Calculated properties

We ran GGA-PBEsol on LaEuV2O8 [No. 119] and found that its cell parameter a is 7.338 angstrom, its lattice constant c is 6.417 angstrom, its volumetric mass density is 5.005 g/cm3, its average nearest-neighbor distance ⟨dNN⟩ is 1.829 angstrom and its average distance between V and its 4 nearest neighbours is 1.713 angstrom.
We ran GGA-PBEsol on Li3VO4 [Pmn21] and found that its cell parameter a is 6.295 angstrom, its length of lattice vector b is 5.423 angstrom and its lattice constant c is 4.922 angstrom. As measured, it has a = 6.336, b = 5.456, c = 4.96 Å (powder X-ray diffraction, on the paper's own axes).
We ran GGA-PBE on a Ga-for-Zn substitution (Ga_Zn) (site 1 of 2) in 4H-ZnS (x_Ga = 25%) and found that its cell parameter a is 3.898 angstrom, its lattice constant c is 12.99 angstrom, its ⟨d⟩ from the doped site to its 4 NNs is 2.491 angstrom and its relative change in volume per atom is 5.984 %.
We ran r²SCAN on ordered GaAs0.4Sb0.6 [No. 160] and found that its cell parameter a is 4.214 angstrom and its lattice constant c is 51.61 angstrom.
When a Cu-for-Ni substitution (Cu_Ni) in Fe2Ni [No. 164] (1 of 9 replaced) is calculated with GGA-PBEsol, the cell parameter a is 3.967 angstrom, the lattice constant c is 2.410 angstrom, the ⟨d⟩ from the doped site to its 8 NNs is 2.453 angstrom and the relative change in volume per atom is 0.204 %.
We ran GGA-PBEsol on Cu2HfP2 [No. 164] and found that its cell parameter a is 3.760 angstrom and its lattice constant c is 6.065 angstrom. When it is measured, a = 3.799, c = 6.16 Å (powder).
We ran r²SCAN+D3(BJ) on rhombohedral WS2 and found that its cell parameter a is 3.169 angstrom, its lattice constant c is 18.58 angstrom, its volumetric mass density is 7.641 g/cm3, its average nearest-neighbor distance ⟨dNN⟩ is 2.404 angstrom and its average interlayer spacing is 6.195 angstrom. As measured, it has a = 3.149, c = 18.434 Å (3R) and a density of 7.73 g/cm³ (3R).
When MoReSe4 [Cm] is calculated with PBE+D3(BJ), the cell parameter a is 12.93 angstrom, the length of lattice vector b is 3.233 angstrom, the lattice constant c is 5.686 angstrom, the volumetric mass density is 8.458 g/cm3, the average nearest-neighbor distance ⟨dNN⟩ is 2.513 angstrom and the β (conventional cell) is 98.76 degrees.
When a B-for-Si substitution (B_Si) (next to 1 Ge and 3 Sn) in ordered Si0.5Ge0.25Sn0.25 [No. 160] (1 of 14 replaced) is calculated with r²SCAN, the cell parameter a is 4.040 angstrom, the lattice constant c is 19.98 angstrom, the ⟨d⟩ from the doped site to its 4 NNs is 2.231 angstrom and the relative change in volume per atom is -3.037 %.
We ran r²SCAN on PdNi4 [No. 12] and found that its cell parameter a is 8.374 angstrom, its length of lattice vector b is 2.575 angstrom, its lattice constant c is 6.201 angstrom, its volumetric mass density is 9.819 g/cm3, its average nearest-neighbor distance ⟨dNN⟩ is 2.452 angstrom and its β (conventional cell) is 120.3 degrees.
When ordered Ga0.5In0.5N [No. 156] is calculated with GGA-PBEsol, the cell parameter a is 3.355 angstrom and the lattice constant c is 5.496 angstrom.
We ran GGA-PBE on a C-for-B substitution (C_B) (site 2 of 2) in ScNbB4 [No. 47] (1 of 16 replaced) and found that its cell parameter a is 3.081 angstrom, its length of lattice vector b is 3.422 angstrom, its lattice constant c is 5.350 angstrom, its ⟨d⟩ from the doped site to its 3 NNs is 1.734 angstrom and its relative change in volume per atom is -0.917 %.
When a substitutional Zn impurity (Zn_Ni) in Ni [No. 139] (+1.5% equibiaxial strain parallel to (001), Zn doping level 12.5%) is calculated with GGA-PBE, the cell parameter a is 2.525 angstrom, the lattice constant c is 3.510 angstrom, the ⟨d⟩ from the doped site to its 12 NNs is 2.511 angstrom and the relative change in volume per atom is 1.647 %.
When a Nb-for-W substitution (Nb_W) (site 3 of 3) in TaW3S8 [No. 25] (1 of 6 replaced) is calculated with r²SCAN+D3(BJ), the cell parameter a is 3.235 angstrom, the length of lattice vector b is 12.20 angstrom, the lattice constant c is 5.608 angstrom, the ⟨d⟩ from the doped site to its 6 NNs is 2.448 angstrom and the relative change in volume per atom is 1.159 %.
We ran GGA-PBE on A15 Nb3Sn [Pm-3n] and found that its cell parameter a is 5.316 angstrom. In the lab, it shows a = 5.29 Å (beta-W type, 75.1 at.% Nb).
When ordered Ta0.5Nb0.5Sb [No. 44] is calculated with GGA-PBE, the cell parameter a is 3.721 angstrom, the length of lattice vector b is 3.749 angstrom, the lattice constant c is 12.28 angstrom, the volumetric mass density is 10.03 g/cm3, the average nearest-neighbor distance ⟨dNN⟩ is 2.803 angstrom and the smallest interatomic separation is 2.799 angstrom.
When an In-for-Ge substitution (In_Ge) in ordered Sn0.125Ge0.125Si0.75 [No. 111] (1 of 4 replaced) is calculated with GGA-PBE, the cell parameter a is 5.655 angstrom, the lattice constant c is 5.711 angstrom, the ⟨d⟩ from the doped site to its 4 NNs is 2.582 angstrom and the relative change in volume per atom is 1.385 %.
When a Ge-for-As substitution (Ge_As) (next to 1 As, 2 Ni and 1 Pt) in NiPtAs4 [No. 14] (1 of 16 replaced) is calculated with GGA-PBEsol, the cell parameter a is 5.847 angstrom, the length of lattice vector b is 5.854 angstrom, the lattice constant c is 5.858 angstrom, the ⟨d⟩ from the doped site to its 4 NNs is 2.456 angstrom and the relative change in volume per atom is 0.048 %.
We ran DFT-LDA on a Mg-for-Ag substitution (Mg_Ag) in Ti2Ag [No. 139] (1 of 9 replaced) and found that its cell parameter a is 2.809 angstrom, its lattice constant c is 12.22 angstrom, its ⟨d⟩ from the doped site to its 12 NNs is 2.881 angstrom and its relative change in volume per atom is 0.523 %.
When 2H-MoSe2 is calculated with PBE+D3(BJ), the cell parameter a is 3.275 angstrom and the lattice constant c is 12.71 angstrom. In the lab, it shows a = 3.292, c = 12.936 Å (X-ray diffraction).
When Pb4SnSe4Te [Cm] is calculated with GGA-PBEsol, the cell parameter a is 7.520 angstrom, the length of lattice vector b is 4.341 angstrom and the lattice constant c is 17.90 angstrom.
We ran PBE+D3(BJ) on an As-for-Se substitution (As_Se) (next to 3 Mo) in WMo2S3Se3 [No. 8] (1 of 9 replaced) and found that its cell parameter a is 12.27 angstrom, its length of lattice vector b is 3.229 angstrom, its lattice constant c is 9.610 angstrom, its ⟨d⟩ from the doped site to its 3 NNs is 2.546 angstrom and its relative change in volume per atom is -1.102 %.
When a Pb-for-Ga substitution (Pb_Ga) (site 5 of 5) in Ga5AlN6 [No. 156] (1 of 20 replaced) is calculated with r²SCAN, the cell parameter a is 3.193 angstrom, the lattice constant c is 15.63 angstrom, the ⟨d⟩ from the doped site to its 4 NNs is 2.205 angstrom and the relative change in volume per atom is 2.518 %.
We ran GGA-PBE on TiMoCo6 [No. 187] and found that its cell parameter a is 5.082 angstrom and its lattice constant c is 4.086 angstrom.